{"compound": "Nb₂ZnPb₃O₉", "space_group": "Cm, #8", "method": "HSE06 hybrid DFT", "calculated minimum direct band gap [eV]": 3.68}
{"compound": "BeCN2", "space_group": "I-4m2", "method": "HSE06 hybrid DFT", "calculated minimum direct band gap [eV]": 5.52}
{"compound": "Ca2BeP2", "space_group": "Cmc21", "method": "HSE06 hybrid DFT", "calculated minimum direct band gap [eV]": 1.59, "ρ [g/cm3]": 2.37, "decomposition energy (negative if stable) [meV per atom]": 34}
{"compound": "PtS", "space_group": "P4₂/m, #84", "method": "HSE06 hybrid DFT", "calculated minimum direct band gap [eV]": 1.36, "experiment": "PtS (P42/mmc): band gap 0.64 eV (thermal gap)"}
{"compound": "BSe", "space_group": "R-3m", "method": "HSE06 hybrid DFT", "calculated minimum direct band gap [eV]": 3.97}
{"compound": "cubic TaRbO₃", "method": "HSE06 hybrid DFT", "calculated minimum direct band gap [eV]": 3.93}
{"compound": "Be2GeSiP4", "space_group": "I-4", "method": "r2SCANh", "calculated minimum direct band gap [eV]": 2.00, "calculated energy gap including spin-orbit interaction [eV]": 1.57, "ρ [g/cm3]": 2.96, "decomposition energy (negative if stable) [meV per atom]": 0}
{"compound": "SbTe2F6", "space_group": "P-1", "method": "HSE06+D3", "calculated minimum direct band gap [eV]": 1.62, "ρ [g/cm3]": 4.84, "decomposition energy (negative if stable) [meV per atom]": 78}
{"compound": "cubic BN", "method": "HSE06 hybrid DFT", "calculated minimum direct band gap [eV]": 10.61, "experiment": "BN (hexagonal (layered), P63/mmc): smallest direct gap 6.42 eV (film, 300 K, photocurrent excitation spectroscopy)"}
{"compound": "monoclinic Tm₂C₃N₆", "method": "HSE06 hybrid DFT", "remark": "4f levels left out", "calculated minimum direct band gap [eV]": 3.85, "calculated energy gap including spin-orbit interaction [eV]": 3.56}
{"compound": "Ba₄OF₆", "space_group": "P4₂/nmc, #137", "method": "HSE06 hybrid DFT", "calculated minimum direct band gap [eV]": 5.03, "calculated energy gap including spin-orbit interaction [eV]": 5.01}
{"compound": "Ag₂K₂GeS₄", "space_group": "Fddd, #70", "method": "r2SCAN+rVV10", "calculated minimum direct band gap [eV]": 2.11}
{"compound": "HfC₂N₄", "space_group": "Pbcn, #60", "method": "HSE06 hybrid DFT", "calculated minimum direct band gap [eV]": 4.14, "calculated energy gap including spin-orbit interaction [eV]": 4.11}
{"compound": "ordered Bi₂Se₀.₅S₂.₅", "space_group": "P2₁/m, #11", "method": "HSE06 hybrid DFT", "calculated minimum direct band gap [eV]": 1.90, "calculated energy gap including spin-orbit interaction [eV]": 1.33}
{"compound": "baddeleyite-type TaON", "method": "HSE06 hybrid DFT", "calculated minimum direct band gap [eV]": 3.38, "calculated energy gap including spin-orbit interaction [eV]": 3.14, "experiment": "smallest direct gap 2.67 eV (powder, optical), band gap 2.5 eV (approximate value)"}
{"compound": "wurtzite-derived Mg₂PN₃", "method": "HSE06 hybrid DFT", "calculated minimum direct band gap [eV]": 5.80, "ρ [g/cm3]": 3.13, "decomposition energy (negative if stable) [meV per atom]": -243}
{"compound": "InGaN2", "space_group": "I-42d", "method": "HSE06 hybrid DFT", "calculated minimum direct band gap [eV]": 1.53, "ρ [g/cm3]": 6.65, "decomposition energy (negative if stable) [meV per atom]": 73, "experiment": "In0.5Ga0.5N (alloy, wurtzite, P63mc): band gap 1.75 eV (film, 295 K, optical absorption)"}
{"compound": "Al₃SmSrO₇", "space_group": "Cmm2, #35", "method": "HSE06 hybrid DFT", "remark": "4f levels left out", "calculated minimum direct band gap [eV]": 6.20}
{"compound": "Bi4As2Se3", "space_group": "P-3m1", "method": "HSE06 hybrid DFT", "calculated minimum direct band gap [eV]": 0.83, "calculated energy gap including spin-orbit interaction [eV]": 0.00}
{"compound": "sulvanite-type NbCu₃Te₄", "method": "HSE06 hybrid DFT", "calculated minimum direct band gap [eV]": 2.08, "calculated energy gap including spin-orbit interaction [eV]": 1.53, "ρ [g/cm3]": 6.04, "decomposition energy (negative if stable) [meV per atom]": -90}
{"compound": "Cd₂SbI", "space_group": "Pna2₁, #33", "method": "HSE06 hybrid DFT", "calculated minimum direct band gap [eV]": 1.50, "calculated energy gap including spin-orbit interaction [eV]": 1.32}
{"compound": "chalcopyrite InAgTe₂", "method": "HSE06 hybrid DFT", "calculated minimum direct band gap [eV]": 0.98, "calculated energy gap including spin-orbit interaction [eV]": 0.75, "experiment": "smallest direct gap 1.12 eV (300 K, absorption), band gap 0.96 eV"}
{"compound": "Ag3PTe4", "space_group": "Pmn21", "method": "HSE06 hybrid DFT", "calculated minimum direct band gap [eV]": 0.64, "calculated energy gap including spin-orbit interaction [eV]": 0.49}
{"compound": "YPS₄", "space_group": "P1̄, #2", "method": "rev-vdW-DF2", "calculated minimum direct band gap [eV]": 1.98}